First-principles data

Crystal, Symmetry, System, Method, Remark, Result, experiment
BaCrNiAs₂, I4̄m2, at p = 4 GPa, LAK, doubtful, DOS near E_F (about ±0.2 eV) 0.257 states/eV per atom; spin polarization near E_F 98.22 %; max. atomic spin moment m_s 3.015 Bohr magnetons, -
AuCdGaTe3, Cm, -, GAM, -, calculated band gap E_g 0.00 eV, -
BeH2, I-42d, -2.4% uniaxial strain along [100], hybrid DFT (HSE06), -, calculated band gap E_g 5.81 eV, -
Li₂TeBr₄I₂, I4/m, -, DFT (r2SCAN), -, E_f -0.93 eV/atom, -
Cs4Ca2Te3S, Cm, +1.5% shear strain between [001] and [010], DFT (r2SCAN), without LO-TO splitting, highest phonon wavenumber at q = 0 (without LO–TO splitting) 278 cm-1, -
spinel cadmium indium oxide, -, uniaxial [001] strain of +1%, hybrid DFT (HSE06), -, V/N 13.9 Å³ per atom, unstrained CdIn2O4 (Fd-3m): volume = 13.75 Å³/atom (diffraction)
Sr₈RuRh₃, Pm3̄m, -, hybrid DFT (HSE06), -, E_f 0.04 eV/atom, -
SnHg₅Se₅Te, P3m1, -, DFT (r2SCAN), -, E_f -0.18 eV/atom, -
Fr₃TeS, P6̄, -, PET-MAD-S 1.6 (machine-learned potential), -, bulk elastic modulus 14 GPa, -
Mg₂Zn₃S₄Se, I4̄m2, -, DFT (PBEsol), -, Voigt–Reuss–Hill shear modulus 24.14 GPa; Hill Young's modulus E_H 64.63 GPa; elastic constant C11 110.8 GPa; elastic constant C12 32.18 GPa; elastic constant C13 56.05 GPa, -
ScAlN2, P4/mmm, +2.4% biaxial strain in the (001) plane, DFT (r2SCAN), -, elastic strain energy 14.74 meV atom⁻¹; average of the two in-plane principal stresses (tension taken as positive) 9.532 GPa, -
KN3, R-3m, -, r2SCAN+D3(BJ)-ATM, -, conduction-band effective mass 1.05 m0, -